Simulation summary

formula  symmetry  system  experiment  method  remark  static permittivity
indium vanadate  Cmcm, no. 63  -  -  PBEsol  -  9.2
ScGa<sub>2</sub>Al<sub>3</sub>N<sub>6</sub>  P3m1, no. 156  -  -  PBE  -  10.4
MgZnSe<sub>2</sub>  P3m1, no. 156  -  -  PBE  -  9.1
Ba<sub>2</sub>HfO<sub>4</sub>  I4/mmm, no. 139  -  -  PBEsol  -  27.8
CsO3Cl  P21/m  -  -  PBEsol  -  5.0
Al<sub>4</sub>PSbAs<sub>2</sub>  I-4, no. 82  +2.4% (001) biaxial strain  -  PBEsol  doubtful  12.4
wurtzite ZnO  P63mc  -  static permittivity 8.8 (298 K)  PBE  doubtful  10.9
Rb2PtH6  Fm-3m  -  -  PBEsol  -  5.6
CaMgFeH6  F-43m  -  -  LDA  -  15.0
Cd<sub>2</sub>I<sub>3</sub>Cl  R-3m, no. 166  +1.6% (0001) biaxial strain  -  PBE+D3(BJ)  -  10.0
SrCaTi<sub>2</sub>O<sub>6</sub>  I-42m, no. 121  -3.6% biaxial (001) strain at constant perpendicular cell length  unstrained Sr0.5Ca0.5TiO3 (alloy): static permittivity 236 (ceramic, at 1.2 GHz)  PBEsol  -  95.6
ScMg<sub>2</sub>Se<sub>3</sub>F  P-6m2, no. 187  +3% biaxial (0001) strain at constant perpendicular cell length  -  PBEsol  -  35.4
ZnAl2O4  Fd-3m  on the lattice of ZnGa2O4  unstrained ZnAl2O4 (spinel, Fd-3m): static permittivity 8.71 (ceramic, microwave frequency, spark plasma sintered)  PBEsol  -  11.1
3R-MoSSe  R3m, no. 160  -2% (0001) biaxial strain  -  PBE+D3(BJ)  -  14.1
kyawthuite (bismuth antimonate)  C2/c, no. 15  +2% (001) biaxial strain  unstrained BiSbO4 (C2/c): static permittivity 20.1 (powder, dielectric measurement at 1 MHz)  PBEsol  -  22.8
tetragonal silver iodide  P4/nmm, no. 129  -  AgI (sphalerite, F-43m): static permittivity 10  PBE+D3(BJ)  doubtful  9.4